* O$_3$SnZn (space group #13), biaxially strained by -2% in the (001) plane: MACE-MPA-0+D3(BJ) (machine-learned potential) volume 11.1 Å³/atom
* CoCu$_2$Ni (space group #166): MACE-MPA-0 (machine-learned potential) volume 11.4 Å³/atom
* cubic BaFeO$_3$: MS2 volume 12.0 Å³/atom; vs expt.: BaFeO3 (R3m): volume 13.08 Å³/atom (293 K, diffraction)
* ScN (space group P63/mmc): rev-vdW-DF2 volume 11.7 Å³/atom; vs expt.: ScN (Fm-3m): volume 11.46 Å³/atom (diffraction)
* TiW$_2$ (space group #65): DFT-PBE volume 16.1 Å³/atom
* CrO$_9$Rb$_2$Ti$_3$ (space group #12): PBE+U volume 14.4 Å³/atom
* fluorite-type CoSi$_2$, 3 GPa: LAK volume 12.5 Å³/atom; vs expt.: CoSi2 (Fm-3m) at ambient pressure: volume 12.87 Å³/atom (diffraction)
* MoNa$_2$O$_6$Ti (space group #123): PET-MAD-S 1.6 (machine-learned potential) volume 11.5 Å³/atom
* orthorhombic B$_2$Ru: PET-MAD-S 1.6 (machine-learned potential) volume 9.0 Å³/atom; vs expt.: volume 8.97 Å³/atom (diffraction)
* K2NiF4-type Ba$_2$O$_4$Sn: DFT-PBEsol volume 16.4 Å³/atom; vs expt.: volume 16.17 Å³/atom (diffraction)
* 2H-BaMnO$_3$ (space group #194), biaxially strained by +2% in the (10-10) plane: SevenNet-0 (machine-learned potential) (remark: not the ground state) volume 14.8 Å³/atom; vs expt.: unstrained BaMnO3 (P63/mmc): volume 13.54 Å³/atom (diffraction)
* PtSnTh (space group #216): SCAN volume 25.6 Å³/atom